[SCAN] SnSiO4 [P-421m], neutral Sn antisite on the Si site (SnSi), 24-atom supercell, referenced to the pure elements (remark: doubtful: it includes the strain energy of another functional's geometry): defect formation energy = 3.7 eV
[LDA] Ta2Si [I4/mcm], (101) surface, 5.8 Å film: density of states within about 0.2 eV of the Fermi level = 0.845 states/eV per atom
[PBE+D3(BJ)] WPBr [R3m], 2D form, 1 ML: mean electron mass = 1.40 m_e
[HSE06@PBE] Al4Te2SeS [P3m1]: computed widest gap near the Fermi level = 1.550 eV, computed gap between filled and empty levels = 1.550 eV
[vdW-DF] Mo2S2SeTe [P3m1], Al at the Mo position (AlMo) (site 4 of 4), 1-in-12 replacement (remark: doubtful): net spin moment of the cell = 0.422 μB, largest spin moment on one atom = 0.163 μB
[PBE] (0001) Sr3GaN3 surface [P63/m], t_film = 8.1 Å: ionization energy = 3.4 eV
[revPBE] Ti3Sn [Pm-3m]: computed band gap = 0.0 eV
[PET-OMat-S (machine-learned potential)] (11-20) SnSi3C2Ge2 surface [P3m1], t_film = 9.1 Å: surface energy = 0.6 J/m2
[PBEsol] ditungsten boride [I4/mcm], biaxially strained by -2% in the (001) plane: density of states within about 0.4 eV of the Fermi level = 0.537 states/eV per atom
[r2SCAN] C54 RuAl2, neutral Li in an interstitial position (Li_{i}), calculated in a cell of 24 atoms: largest shift of a host atom = 0.330 Å
[PBEsol] (001) monoclinic lead chromate surface, t_film = 6.9 Å (remark: doubtful): ionization energy = 7.3 eV
[PBE] HfZrS2Te2, 2D form: work function = 4.9 eV
[MACE-MPA-0 (machine-learned potential)] Co2NiSi6 [I4/mmm]: volume = 13 Å³/atom
[PBE] (100) Pd3Fe surface [Pmmn], t_film = 8.9 Å: mean distance to the nearest neighbour = 2.662 Å, distance between the film's outermost nuclei = 6.757 Å, shortest distance between two atoms = 2.604 Å
[r2SCAN] (11-20) PbCdSnTe3 surface [P3m1], t_film = 8.8 Å: surface energy = 0.2 J/m2
[PBEsol] FeNiB2 [Pmc21], (010) surface, 7.8 Å film: work function = 5.2 eV
[PBEsol] W6Mo [C2/m]: density of states within about 0.4 eV of the Fermi level = 0.488 states/eV per atom
[mBJ] K4MnZnTe4 [I222]: largest spin moment on one atom = 4.315 μB
[r2SCAN] GeSi9 [Cm], Ga substituting for Si (site 6 of 9), 1 in 27 (remark: doubtful: it includes the strain energy of another functional's geometry): substitution energy = 0.7 eV
[PBE] MgNiF4 [Cmmm], neutral Mg vacancy, 24-atom cell (remark: doubtful: the moment doesn't fit the electron count, so bands are partly filled on this k-mesh): net spin moment of the cell = 6.233 μB, largest spin moment on one atom = 1.673 μB
[r2SCAN] CoCuAl [F-43m], In substituting for Al, 1 in 8 (remark: doubtful: the cells may differ in a second way, such as a distortion that only some of them made, so their differences needn't come from the stated change): substitution energy = -0.7 eV
[PBE] InGaPAs [C222], neutral In antisite on the Ga site (InGa), (110) biaxial strain ε = -2.4% (indexed on the ordered crystal's axes), 32 atoms per cell, elemental reference states: defect formation energy = 0.4 eV
[MACE-MPA-0 (machine-learned potential)] NaMnF4 [P21/c]: volume = 14 Å³/atom; vs observed: volume 12.78 Å³/atom (diffraction)
[PBEsol] (010) ScCu3In2O6 surface [C2/m], t_film = 4.9 Å: ionization energy = 4.7 eV